First-principles data

Compound, Symmetry, System, Functional, Remark, Cell volume per atom [Å^3/atom], measured
niobium boride (Nb3B4), #71, under biaxial strain of +2% in the (100) plane, DFT-r2SCAN, -, 11, unstrained Nb3B4 (Immm): volume = 10.97 Å³/atom (diffraction)
ZrTi2C3, Immm, -, PET-OMAD-S (machine-learned potential), -, 11, -
In4Si3GeO14, #166, -, DFT-PBEsol, -, 10, -
titanium ruthenium nickel silicide (TiRuNiSi3), #160, -, DFT-PBEsol, -, 15, -
In3AlSbP2As, #46, under biaxial strain of -2% in the (001) plane, DFT-HSE06, -, 27, -
Sc6SnGeSe4, #12, -, SevenNet-l3i5 (machine-learned potential), -, 21, -
intermetallic LuGa3, #221, -, DFT-HSE06, -, 19, volume = 18.11 Å³/atom (diffraction)
intermetallic RhPt5Ni4, #123, -, DFT-PBEsol, -, 13, -
NbWZr2S8, P3m1, at 1.5 GPa, r2SCAN+D3(BJ)-ATM, -, 20, -
rubidium lanthanum arsenide (RbLaAs), #44, -, DFT-PBEsol, -, 32, -
CuMo8, I4/mmm, +1.5% uniaxial strain along [110], MS0, -, 15, -
GeC, P3m1, -2% biaxial strain in the (0001) plane, GFN1-xTB (tight binding), doubtful: it relaxed to a cell whose proportions differ from the given one's by over 8%, 13, -